DFT results

AgCu2PS4 in Pmn21, +2.4% uniaxial strain along [010], other dimensions held / GLLB-SC / calculated smallest direct gap 2.562 eV
AgPt2Si in C2/m, constrained to the RhPt2Si lattice / PBEsol / electron-phonon mass enhancement parameter λ 0.300 / electron mean free path λ (300 K) 10.35 nm
Au3AsTe4 in I-42m, constrained to the Cu3AsTe4 lattice / HSE12s / calculated band gap 0.00 eV
CaCuRuGe2 in I-4m2 / PBEsol / wavenumber of the lowest-lying optical phonon at the Brillouin zone centre (negative if imaginary) 120.3 cm^-1
NaYSSe in R3m / WC / V/N 23.5 Å3/atom
ZnAsSe2S in P-1 / r²SCAN+D4 / E_form -0.30 eV atom⁻¹
L12 VRh3, uniaxial strain ε = -1.2% along [001] / optB88-vdW / V/N 13.6 Å3/atom; vs experimental value: unstrained VRh3 (Pm-3m): volume = 13.66 Å³/atom (diffraction)
RbNaZnS2 in C2/c, shear strain of +3.6% between the [010] and [100] directions / r2SCAN / elastic strain energy 1.549 meV atom⁻¹ / stress in shear 0.541 GPa
ZrTiCu in P4/mmm / SevenNet-l3i5 (machine-learned potential) / E_form -0.12 eV atom⁻¹
SiGe in P3m1, at 1.5 GPa / B3LYP / V/N 21.7 Å3/atom
SrCaI3Br in C2/m / r2SCAN / harmonic average of the effective mass of holes over crystal directions 0.915 m_e
Ti2W3 in R-3m / EAM (force field) (remark: without LO-TO splitting) / highest optical phonon frequency at Γ 295 cm^-1
In4Al2P3Sb3 in P3m1 / MACE-MPA-0 (machine-learned potential) / V/N 29.1 Å3/atom
CsYHgF6 in P312, uniaxial strain ε = +1% along [0001] / r2SCAN / a-axis lattice constant 6.130 angstrom / unit-cell parameter c 6.242 angstrom / mass per unit volume 4.384 g/cm^3 / ⟨dNN⟩ 2.294 angstrom / shortest Hg–neighbor distance in the first coordination shell 2.316 angstrom / maximum distance from Hg to its first-shell neighbors 2.316 angstrom
CrIr2 in Fmmm / PBEsol (remark: doubtful: it relaxed to a cell whose proportions differ from the given one's by over 8%) / isotropic aggregate VS 3.333 km/s / elastic Debye temperature θD 467.1 K
Ag2ScSn in P4/mmm / SOGGA / V/N 19.0 Å3/atom
W2MoPt in Pmmm / PBEsol+DMFT / maximum dynamically screened moment of a d shell in the paramagnetic state 0.110 μB / largest instantaneous d-electron local moment 1.737 μB / quasiparticle mass enhancement 1/Z 1.035
Cu3Au-type Mn3Ge / r2SCAN / wavenumber of the lowest-lying optical phonon at the Brillouin zone centre (negative if imaginary) 182.1 cm^-1
InAl4P4Sb in R3m, uniaxial strain ε = +1.5% along [11-20] / GAM / V/N 23.6 Å3/atom
Cu2CdGeS2Se2 in Fmm2 / PBEsol (remark: without LO-TO splitting) / highest optical phonon frequency at Γ 333 cm^-1
VMoN in P4/nmm, constrained to the TaMoN lattice / r2SCAN / DOS within ~0.2 eV of EF 0.617 states/eV per atom / polarization-averaged intraband plasma energy 4.167 eV / ħω_p,ab 4.870 eV / directionally averaged resistivity–mean free path product 11.63 10⁻¹⁶ Ω m² / in-plane ρλ product 8.514 10⁻¹⁶ Ω m²
TaGaP in P4/nmm / HSE03 / V/N 15.8 Å3/atom
Al4P2AsSb in R3m / r2SCAN / wavenumber of the lowest-lying optical phonon at the Brillouin zone centre (negative if imaginary) 55.32 cm^-1 / directionally averaged lattice thermal conductivity κL at 300 K 31.65 W/(m·K) / basal-plane (⊥ c) lattice thermal conductivity at T = 300 K 40.34 W/(m·K) / orientation-averaged phonon thermal conductivity at 300 K for isotopically pure material 31.93 W/(m·K)
In6AlSb7 in I-4m2 / PET-MAD-S 1.6 (machine-learned potential) / E_form -0.24 eV atom⁻¹